Task: estimate the r2SCAN+D4 result for PClF₂ (Pnma, orthorhombic).
Answer: average volume per atom 20.8 Å^3/atom

Task: estimate the r²SCAN result for Ca₂AsI (R3̄m, rhombohedral) (nonmagnetic calculation).
Answer: average volume per atom 31.0 Å^3/atom
In the lab, Ca2AsI (R-3m) shows a volume of 31.10 Å³/atom (diffraction).

Q: What does r²SCAN give for BaSrMo₂O₆ (P4/mmm, tetragonal)?
A: The average volume per atom is 13.0 Å^3/atom.

Q: What does r²SCAN give for Li2Cu2ThS4 (R-3m)?
A: The average volume per atom is 19.2 Å^3/atom.

Q: What does r²SCAN give for LaLu3O6 (Pmc21)?
A: The average volume per atom is 13.9 Å^3/atom.

Task: estimate the r²SCAN result for Ca₂SbF₄ (R3̄m, rhombohedral).
Answer: average volume per atom 17.1 Å^3/atom

Task: estimate the r²SCAN result for LuHf₅ (P6̄2m, hexagonal).
Answer: average volume per atom 23.1 Å^3/atom

Task: estimate the r2SCAN+rVV10 result for Li₂TcCl₆ (C2/m, monoclinic).
Answer: average volume per atom 21.1 Å^3/atom

Q: What does r2SCAN+rVV10 give for RuOClF2 (P42/mnm)?
A: The average volume per atom is 16.5 Å^3/atom.

Q: What does r2SCAN+rVV10 give for CaMnF5 (C2/c)?
A: The average volume per atom is 14.3 Å^3/atom.
When CaMnF5 (P2/c) is measured, the volume is 14.28 Å³/atom (293 K, diffraction).

Task: estimate the optB86b-vdW result for PNH₃I₃ (P1, triclinic).
Answer: average volume per atom 23.8 Å^3/atom

Q: What does r2SCAN+U give for CoMnFe₂O₆ (Ibca, orthorhombic)?
A: The average volume per atom is 10.2 Å^3/atom.

Task: estimate the r2SCAN+D4 result for (As₄S₄)₂(SCl₂) (P1, triclinic).
Answer: average volume per atom 27.5 Å^3/atom

Q: What does r2SCAN+U give for LiMn2Ti3O8 (C2/m)?
A: The average volume per atom is 11.1 Å^3/atom.

Task: estimate the r²SCAN result for Fe9Co17Si6 (Fm-3m).
Answer: average volume per atom 11.0 Å^3/atom

Task: estimate the r²SCAN result for ScMg5Cu3 (C222).
Answer: average volume per atom 18.1 Å^3/atom